DFT results

Compound, Symmetry, Case, Method, Remark, Result, experiment
La2PdCuGe2 (lanthanum palladium copper germanide), P-6m2, -, r2SCAN, -, volume 22.7 Å³ per atom, -
Pb4Se2STe, Cmmm, -, HSE06, -, formation energy -0.55 eV per atom, -
ZrCoGe, P4/nmm, -, BEEF-vdW, -, density of states within about 0.2 eV of the Fermi level 0.881 states/eV per atom, -
AcLaTl2Se3S, Pm, -, PBEsol, -, longitudinal speed of sound in a polycrystal 3.044 km/s; transverse speed of sound in a polycrystal 1.684 km/s; elastic Debye temperature 177.4 K, -
MgAg2SiTe4, I-4, -, PET-OMat-S (machine-learned potential), -, shear modulus (Hill average) 14.47 GPa; Young's modulus (Hill average) 38.59 GPa; elastic constant C11 51.42 GPa; elastic constant C12 32.05 GPa; elastic constant C13 32.56 GPa; elastic constant C33 50.49 GPa, -
Cu4SnSb, R-3m, -, PET-OMAD-S (machine-learned potential), without LO-TO splitting, highest zone-center phonon 234 cm⁻¹, -
LaTaO4 (lanthanum tantalum oxide), Cmc21, -, r2SCAN, -, lowest optical phonon at the zone centre (negative if imaginary) 54.38 cm⁻¹; mean electronic relative permittivity 4.692; long-wavelength refractive index (mean over directions) 2.166, "LaTaO4 (monoclinic P21/c): electronic permittivity 4.63 (ceramic, 300 K, infrared reflectivity fit)"
HgBr3 (mercury bromide), C2, -, r2SCAN, doubtful: it relaxed to a cell whose proportions differ from the given one's by over 8%, formation energy -0.53 eV per atom, -
Na2CsNbO4 (sodium cesium niobium oxide), I-42m, "-3% biaxial strain in the (001) plane, other dimensions held", r2SCAN+D3(BJ), -, static dielectric constant 5.9, -
K2HfH6 (potassium hafnium hydride), P-62m, +0.5% biaxial strain in the (0001) plane, TM, -, "energy relative to the unstrained cell 0.147 meV/atom; mean in-plane stress, positive in tension 0.477 GPa", -
In2MnHgF6 (indium manganese mercury fluoride), Fm-3m, -, PBEsol, -, lowest optical phonon at the zone centre (negative if imaginary) -92.02 cm⁻¹, -
AgZnGe (silver zinc germanide), F-43m, -, vdW-DF3-opt1, -, formation energy 0.16 eV per atom, -
Ti2TaNb3 intermetallic, Cmmm, on the lattice of Ti2TaMo3, vdW-DF-C09, -, density of states within about 0.2 eV of the Fermi level 1.583 states/eV per atom, -
BaLaNi2Bi2 intermetallic, P-3m1, -, PBEsol, -, volume 26.4 Å³ per atom, -
NaBi2TaO6 (sodium bismuth tantalum oxide), R3, -3% biaxial strain in the (10-10) plane, SevenNet-l3i5 (machine-learned potential), -, "energy relative to the unstrained cell 7.082 meV/atom; mean in-plane stress, positive in tension -2.612 GPa", -
LaSF, P63/mmc, -, r2SCAN, -, volume 19.6 Å³ per atom, LaSF (P4/nmm): volume 19.09 Å³/atom (diffraction)
SrCaSc4O8 (strontium calcium scandium oxide), F-43m, +2.25% biaxial strain in the (110) plane, HSE06+BSE, -, binding energy of the lowest direct exciton 0.737 eV; refractive index at 589 nm with excitons 2.043, -
Ti2GaN (titanium gallium nitride), R-3m, -, PET-OMat-S (machine-learned potential), -, elastic constant C44 81.01 GPa; Poisson's ratio (Hill average) 0.253; longitudinal speed of sound in a polycrystal 6.691 km/s; transverse speed of sound in a polycrystal 3.846 km/s; elastic Debye temperature 538.1 K, -
Mg2SnO4 (magnesium tin oxide), Imma, -, B3PW91, -, computed band gap 3.60 eV, -
IrSnSe4 (iridium tin selenide), C2/m, "+1.6% biaxial strain in the (100) plane, other dimensions held", r2SCAN, -, density of states within about 0.2 eV of the Fermi level 0.645 states/eV per atom, -
In2NSb, P3m1, on the lattice of In2NAs, PBEsol, without LO-TO splitting, highest zone-center phonon 530 cm⁻¹, -
InAl3S4 (indium aluminum sulfide), P63mc, -, PET-MAD-S 1.6+D3(BJ) (machine-learned potential), -, shear modulus (Hill average) 20.30 GPa; Young's modulus (Hill average) 51.39 GPa; elastic constant C11 111.3 GPa; elastic constant C12 36.91 GPa; elastic constant C13 11.98 GPa; elastic constant C33 38.36 GPa, -
Cu5InTe, P4/mmm, on the lattice of Ni5InTe, r2SCAN, -, density of states within about 0.2 eV of the Fermi level 0.261 states/eV per atom, -
NaIn2Cl3, Immm, -, r2SCAN+rVV10, -, volume 27.5 Å³ per atom, -
ZrTi3Sb2P2, P3m1, -, r2SCAN+SOC, -, volume 18.8 Å³ per atom, -
AsO2, C2/c, -, DD-RSH-CAM, -, computed smallest direct gap 4.287 eV, -
HgZn3Te4 (mercury zinc telluride), R3m, -, MACE-MPA-0+D3(BJ) (machine-learned potential), -, lowest optical phonon at the zone centre (negative if imaginary) 22.19 cm⁻¹, -
Rb2NaAgTiS4, C222, -, MACE-MPA-0+D3(BJ) (machine-learned potential), -, lowest optical phonon at the zone centre (negative if imaginary) 12.78 cm⁻¹, -
TaNb3C2As2, P3m1, -, PBEsol, -, formation energy -0.73 eV per atom, -
CaTe (calcium telluride), P63/mmc, -, r2SCAN, -, lattice constant a 4.460 Å; lattice constant c 7.649 Å; density 4.226 g/cm³; mean distance to the nearest neighbour 3.207 Å; shortest distance from Te to its first shell of neighbours 3.207 Å; longest distance from Te to its first shell of neighbours 3.207 Å, "CaTe (B1, Fm-3m): density 4.33 g/cm³"
Lu2AuO2 (lutetium gold oxide), I4/mmm, -, r2SCAN, -, resistivity from phonons at 300 K (in the basal plane) 13.08 μΩ cm; resistivity from phonons at 300 K (along c) 1711 μΩ cm; electron-phonon coupling constant λ 0.372; electrons' mean free path at 300 K 11.37 nm, -
Ga2BiSb (gallium bismuth antimonide), P-4m2, -, PBEsol, -, volume 30.1 Å³ per atom, -